Simulation summary

## NbCo2Si (space group Fm-3m)
LDA results
total magnetic moment per atom: 0.33 Bohr magnetons per atom

## BaPbCo2O6 (space group P-6m2), in the ferromagnetic phase
LAK results
total magnetic moment per atom: 0.20 Bohr magnetons per atom

## UPt2In (space group I4/mmm), biaxially strained by +2% in the (001) plane
PBEsol+SOC results
total magnetic moment per atom: 0.00 Bohr magnetons per atom

## TiMnTe4 (space group P-3m1), +1.5% biaxial strain in the (0001) plane
r2SCAN+rVV10 results
total magnetic moment per atom: 0.52 Bohr magnetons per atom

## Fe2WCSn (space group P4/mmm), in the unit cell of Fe2CrCSn
GGA-PBEsol results
total magnetic moment per atom: 0.55 Bohr magnetons per atom

## RuCuAl (space group Imma)
r²SCAN results
total magnetic moment per atom: 0.31 Bohr magnetons per atom

## VPd5As (space group P4/mmm)
LDA results
total magnetic moment per atom: 0.24 Bohr magnetons per atom

## Fe5Co4Ni (space group P4/m), under +4.5% shear between [100] and [001]
GGA-PBEsol results
total magnetic moment per atom: 2.11 Bohr magnetons per atom
observed: unstrained Fe5Co4Ni (alloy, Im-3m): saturation moment per atom = 2.126 μB (300 K, VSM saturation at room temperature)

## TaFe (space group Pm-3m), ↑↑↓↓
HSE results
total magnetic moment per atom: 0.00 Bohr magnetons per atom

## V2OH2F2 (space group C2/c), under +2.4% shear between [010] and [001]
optB88-vdW results
total magnetic moment per atom: 0.57 Bohr magnetons per atom

## LaFe2Ge (space group P63/mmc)
GGA-PBEsol results
total magnetic moment per atom: 0.61 Bohr magnetons per atom

## Nb2Co7 (space group C2/m), biaxially strained by +1.6% in the (100) plane
r²SCAN results
total magnetic moment per atom: 1.00 Bohr magnetons per atom